At the r2SCAN+rVV10 level, orthorhombic Cd2SeS [Pmc2_1] shows a volume of 26.7 Å³/atom. According to r²SCAN, Ta4NbC5 [P63/mmc] has a volume of 11.1 Å³/atom. According to r²SCAN, monoclinic Ti3CuPS4 [P2/m] has a volume of 16.7 Å³/atom. According to r²SCAN, cubic Zn26PbS27 [F-43m] has a volume of 20.1 Å³/atom. According to r²SCAN, hexagonal Ru2Mg3La [P6/mmm] has a volume of 20.3 Å³/atom. At the GGA-PBE level, orthorhombic ZnCu4Rh [Cmmm] shows a volume of 12.7 Å³/atom. At the r²SCAN level, tetragonal Na3ON3 [I4/mcm] shows a volume of 14.1 Å³/atom. According to r2SCAN+rVV10, cubic TaNa3Te4 [P-43m] has a volume of 52.1 Å³/atom. According to r2SCAN+rVV10, tetragonal Y2O2BrCl [P4mm] has a volume of 18.4 Å³/atom. According to r2SCAN+rVV10, hexagonal AgRaAs [P6_3/mmc] has a volume of 29.1 Å³/atom. At the r²SCAN level, orthorhombic Ru6EuCeB4 [Pmmm] shows a volume of 13.2 Å³/atom. At the GGA-PBE level, cubic PtBa [Fm-3m] shows a volume of 33.3 Å³/atom. In the lab, PtBa (P63/mmc) shows a volume of 30.01 Å³/atom (293 K, diffraction). According to r²SCAN, orthorhombic AlReSi [Cmcm] has a volume of 13.4 Å³/atom. According to r2SCAN+rVV10, orthorhombic Cu2ThAs2 [Pnma] (treated as non-magnetic) has a volume of 18.6 Å³/atom. At the r²SCAN level, tetragonal Cu2CaSi2 [I4/mmm] shows a volume of 16.1 Å³/atom. Measurements on Cu2CaSi2 (I4/mmm) find a volume of 16.32 Å³/atom (diffraction). According to GGA-PBE, orthorhombic PdMgAs [Pnma] has a volume of 17.7 Å³/atom. At the r²SCAN level, La3S4 [I-43d] shows a volume of 24.0 Å³/atom. Experiment gives it a volume of 23.76 Å³/atom (diffraction). At the GGA-PBEsol level, YPt2Sn [P63/mmc] shows a volume of 19.7 Å³/atom. At the r²SCAN level, monoclinic Pd6K2Sb [C2/m] shows a volume of 20.1 Å³/atom. According to r²SCAN, monoclinic CdYF5 [C2/c] has a volume of 12.4 Å³/atom. At the r²SCAN level, tetragonal Al5CuTi2 [P4/mmm] shows a volume of 14.9 Å³/atom. At the r²SCAN level, monoclinic RhNa3F6 [P2_1/c] shows a volume of 12.5 Å³/atom. According to r2SCAN+rVV10, cubic TaIn3Se4 [I-43m] has a volume of 29.4 Å³/atom. According to r²SCAN, tetragonal Ru3Ta6Y [P4/mmm] has a volume of 17.4 Å³/atom. According to r²SCAN, rhombohedral ErNaSe2 [R-3m] has a volume of 25.0 Å³/atom. At the r²SCAN level, orthorhombic Ti2LaNaO6 [Pmn2_1] shows a volume of 11.5 Å³/atom. At the r²SCAN level, orthorhombic Ir2YB2 [Fddd] shows a volume of 14.6 Å³/atom. Experimentally, it has a volume of 14.40 Å³/atom (diffraction). At the r²SCAN level, Hf2CuSb3 [P-4m2] shows a volume of 21.7 Å³/atom. Experimentally, Hf2CuSb3 (P-4m2) has a volume of 22.03 Å³/atom (diffraction). According to r2SCAN+rVV10, monoclinic Ce7N8Te2 [C2/m] has a volume of 18.9 Å³/atom. According to vdW-DF3-opt2, Y2PI2 [P-3m1] has a volume of 30.1 Å³/atom. According to GGA-PBEsol, orthorhombic Cu3Si [Pmmn] has a volume of 11.5 Å³/atom. According to HSE06+D3, defect chalcopyrite Ga2MgSe4 has a volume of 24.2 Å³/atom.